ordered Sr0.5Ca0.5Cd2Sb2 in P-3m1, no. 164, -1% biaxial strain in the (0001) plane; PBEsol; lattice constant a 4.627 Å; lattice constant c 15.34 Å; density 6.214 g/cm³; mean distance to the nearest neighbour 2.930 Å; shortest distance from Ca to its first shell of neighbours 3.202 Å; longest distance from Ca to its first shell of neighbours 3.202 Å
FeCoNi in I4mm, no. 107; PBEsol; lattice constant a 2.455 Å; lattice constant c 10.62 Å; density 8.999 g/cm³; mean distance to the nearest neighbour 2.450 Å
β-germanium tetrabromide, +4.5% biaxial strain in the (001) plane; r²SCAN+D3(BJ); lattice constant a 10.59 Å; lattice constant b 7.047 Å; lattice constant c 10.04 Å; density 3.567 g/cm³; mean distance to the nearest neighbour 2.282 Å; shortest distance from Ge to its first shell of neighbours 2.280 Å; vs experimental value: GeBr4 (P21/c): a = 10.183, b = 6.779, c = 10.292 Å (single crystal, 93 K, single-crystal X-ray diffraction, on the paper's own axes)
K4Cl3Br in Pmmm, -1.2% biaxial strain in the (010) plane; LDA; lattice constant a 3.651 Å; lattice constant b 5.278 Å; lattice constant c 10.31 Å; density 2.865 g/cm³; mean distance to the nearest neighbour 3.130 Å; shortest distance from K to its first shell of neighbours 3.087 Å
Zr2TiMoS8 in P2/m, no. 10, +1% uniaxial strain along [100]; rev-vdW-DF2; lattice constant a 6.079 Å; lattice constant b 3.459 Å; lattice constant c 11.48 Å; density 4.009 g/cm³; mean distance to the nearest neighbour 2.466 Å; shortest distance from Mo to its first shell of neighbours 2.461 Å
B2 TaRu in Pm-3m, no. 221; PBE; lattice constant a 3.172 Å; density 14.68 g/cm³; mean distance to the nearest neighbour 2.747 Å; vs experimental value: a = 3.187 Å (diffraction); TaRu (L1_0, P4/mmm): density = 14.83 g/cm³
C15 CaPd2, at 4.5 GPa; PBE; lattice constant a 7.630 Å; density 7.565 g/cm³; mean distance to the nearest neighbour 2.853 Å; shortest distance from Ca to its first shell of neighbours 3.163 Å; longest distance from Ca to its first shell of neighbours 3.304 Å; change in volume -4.235 %; vs experimental value: CaPd2 (Fd-3m) at ambient pressure: a = 7.665 Å (powder)
ordered Ba1.5Sr0.5H3NSe6 in P-6, no. 174, at 2 GPa; r2SCAN; lattice constant a 8.382 Å; lattice constant c 8.863 Å; density 4.562 g/cm³; mean distance to the nearest neighbour 1.893 Å; shortest distance from Ba to its first shell of neighbours 3.288 Å; longest distance from Ba to its first shell of neighbours 3.741 Å
Mn2Pt2GaBi in R3m, no. 160, no spin; PBE; lattice constant a 4.114 Å; lattice constant c 22.99 Å; density 11.51 g/cm³; mean distance to the nearest neighbour 2.512 Å
Mg3Pb3S5Se in P3m1, no. 156; PBEsol; lattice constant a 3.925 Å; lattice constant c 19.74 Å; density 5.888 g/cm³; mean distance to the nearest neighbour 2.744 Å
lanthanum lutetium oxide in P3m1, no. 156; r2SCAN; lattice constant a 3.763 Å; lattice constant c 17.82 Å; density 8.246 g/cm³; mean distance to the nearest neighbour 2.315 Å
SnSi6Ge7 in C2, no. 5, +0.5% biaxial strain in the (100) plane; PBEsol; lattice constant a 12.51 Å; lattice constant b 5.645 Å; lattice constant c 8.923 Å; density 4.239 g/cm³; mean distance to the nearest neighbour 2.417 Å; shortest distance from Si to its first shell of neighbours 2.398 Å
BaSrZr2O6 in Pmm2; PBEsol; lattice constant a 4.152 Å; lattice constant b 8.298 Å; lattice constant c 4.173 Å; density 5.814 g/cm³; mean distance to the nearest neighbour 2.206 Å; shortest distance from O to its first shell of neighbours 2.038 Å
MoV3O8 in C2/m, no. 12, +0.75% biaxial strain in the (001) plane; r2SCAN; lattice constant a 9.288 Å; lattice constant b 5.812 Å; lattice constant c 4.563 Å; density 5.081 g/cm³; mean distance to the nearest neighbour 1.935 Å; shortest distance from V to its first shell of neighbours 1.929 Å
PdTa2S3Se3, sheet, +4.8% uniaxial strain in its plane, at right angles to a shortest lattice vector; PBE; lattice constant a 3.310 Å; lattice constant b 19.58 Å; mean distance to the nearest neighbour 2.483 Å; height between the outermost atoms 3.668 Å; shortest distance from Se to its first shell of neighbours 2.500 Å; longest distance from Se to its first shell of neighbours 3.457 Å
YScIn2N4 in Pm, no. 6, +1.5% biaxial strain in the (001) plane; r2SCAN; lattice constant a 5.817 Å; lattice constant b 3.389 Å; lattice constant c 10.84 Å; density 6.616 g/cm³; mean distance to the nearest neighbour 2.331 Å; shortest distance from In to its first shell of neighbours 2.310 Å
KLaTi2O6 in Amm2, no. 38, +1% biaxial strain in the (001) plane; PBEsol; lattice constant a 7.879 Å; lattice constant b 5.550 Å; lattice constant c 5.459 Å; density 5.144 g/cm³; mean distance to the nearest neighbour 2.085 Å; shortest distance from O to its first shell of neighbours 1.917 Å
Sn4C3Ge in P3m1, no. 156, +1% uniaxial strain along [1-100]; rev-vdW-DF2; lattice constant a 3.732 Å; lattice constant c 12.70 Å; density 6.354 g/cm³; mean distance to the nearest neighbour 2.260 Å; shortest distance from C to its first shell of neighbours 2.207 Å; longest distance from C to its first shell of neighbours 2.259 Å
Si6C5Ge in P3m1, at 4.5 GPa; rev-vdW-DF2; lattice constant a 3.035 Å; lattice constant c 17.84 Å; density 3.515 g/cm³; mean distance to the nearest neighbour 1.919 Å; shortest distance from C to its first shell of neighbours 1.863 Å; longest distance from C to its first shell of neighbours 1.898 Å
Ag5CuSn2 in Pm, no. 6, +3% uniaxial strain along [100]; PBE; lattice constant a 5.304 Å; lattice constant b 4.759 Å; lattice constant c 5.967 Å; density 9.265 g/cm³; mean distance to the nearest neighbour 2.914 Å; shortest distance from Sn to its first shell of neighbours 2.916 Å
TaZn2 in Fd-3m, no. 227; PBE; lattice constant a 7.098 Å; density 11.58 g/cm³; mean distance to the nearest neighbour 2.654 Å; shortest distance from Zn to its first shell of neighbours 2.510 Å; longest distance from Zn to its first shell of neighbours 2.510 Å
Hf2ZrTaO8 in Pmm2, no. 25, +0.5% biaxial strain in the (001) plane; PBE; lattice constant a 3.611 Å; lattice constant b 3.614 Å; lattice constant c 10.35 Å; density 9.304 g/cm³; mean distance to the nearest neighbour 2.070 Å; shortest distance from Ta to its first shell of neighbours 2.049 Å
novgorodovaite (CaCH2O3Cl), -1% biaxial strain in the (001) plane; r2SCAN; lattice constant a 9.707 Å; lattice constant b 7.260 Å; lattice constant c 6.905 Å; density 2.458 g/cm³; mean distance to the nearest neighbour 1.408 Å; shortest distance from Ca to its first shell of neighbours 2.419 Å; vs experimental value: CaCH2O3Cl (C2/m): b = 7.38 Å (single crystal, 297 K, single-crystal X-ray diffraction, on the paper's own axes)
ordered Al0.25In0.5Ga0.25As in P-42m, no. 111, -0.8% uniaxial strain along [001]; r2SCAN; lattice constant a 5.891 Å; lattice constant c 5.864 Å; density 5.108 g/cm³; mean distance to the nearest neighbour 2.512 Å; shortest distance from Al to its first shell of neighbours 2.476 Å; longest distance from Al to its first shell of neighbours 2.476 Å